PBE+U run on Ca2CdMn2O7 (space group Cmcm) finished: a-axis lattice constant = 19.19 Å, b-axis lattice constant = 5.423 Å, c = 5.356 Å
WC run on cubic perovskite potassium cadmium fluoride finished: calculated direct band gap = 4.660 eV
DFT-PBEsol run on In2N5Sc2Y (space group Cmmm) (remark: doubtful: it includes the strain energy of another functional's geometry) finished: formation energy = -1.06 eV per atom
DFT-PBEsol run on AsBrZr, 2D sheet, under an in-plane biaxial strain of +1% finished: strain energy per atom = 1.591 meV atom⁻¹, mean in-plane 2D stress (positive = tensile) = 0.638 N/m
DFT-PBE run on Pb2SiN4 (space group Cc) finished: average volume per atom = 14.0 Å³/atom
DFT-PBE run on MgPbSSe (space group Pmm2) finished: calculated band gap = 0.76 eV
DFT (LDA) run on ordered Hf0.5Zr0.5TaSi2 (space group Pmm2), biaxially strained by +2% in the (001) plane finished: density of states N(E) averaged over approximately EF ± 0.2 eV = 0.431 states/eV per atom, strain energy per atom = 9.121 meV atom⁻¹, average in-plane stress (σxx + σyy)/2 (tensile > 0) = 4.657 GPa
DFT-PBEsol run on B2 MgAg (space group Pm-3m), at 8 GPa finished: a-axis lattice constant = 3.187 Å, crystal density = 6.782 g/cm^3, average distance from each atom to its closest neighbor = 2.760 Å, minimum first-shell distance around Ag = 2.760 Å, longest center-to-vertex distance in the Ag coordination polyhedron = 2.760 Å, relative change in volume ΔV/V0 = -8.541 %; vs expt.: MgAg (B2, Pm-3m) at ambient pressure: a = 3.311 Å; MgAg (Pm-3m) at ambient pressure: density 6.042 g/cm³ (single crystal, 298 K)
WC run on MgO6Zn5 (space group P-3m1), -1% strain applied along the [11-20] axis finished: hole effective mass (harmonic mean over directions) = 1.065 m_e, strain energy per atom = 0.673 meV atom⁻¹, longitudinal stress in uniaxial tension (+) or compression (−) = -2.466 GPa
PBE+U run on Mn6Ag3O13 (space group C2/m) finished: a-axis lattice constant = 14.51 Å, b-axis lattice constant = 3.777 Å, c = 9.496 Å, interaxial angle β in the conventional cell = 103.1 degrees
PET-MAD-S 1.6 (machine-learned potential) run on hcp tantalum metal finished: average volume per atom = 18.5 Å³/atom; vs expt.: Ta (P-421m): volume 18.41 Å³/atom (diffraction)
DFT-PBE run on L12 Fe3Pt (space group Pm-3m) finished: formation energy = -0.09 eV per atom
PET-OMat-S (machine-learned potential) run on O6PbSnTi2 (space group P4/mmm) finished: minimum optical phonon frequency ω_min at the Γ point (imaginary modes negative) = -196.0 cm⁻¹
DFT-PBEsol run on ordered In0.8Ga0.2P0.6Sb0.4 (space group R3m) finished: formation energy = -0.08 eV per atom
MACE-MPA-0+D3(BJ) (machine-learned potential) run on ScBiO2Te (space group I4mm), on the lattice of ScBiO2Se finished: minimum optical phonon frequency ω_min at the Γ point (imaginary modes negative) = 96.74 cm⁻¹
DFT-r2SCAN run on GaSc5N6 (space group P-6m2), +3% uniaxial strain along [0001] finished: average volume per atom = 13.3 Å³/atom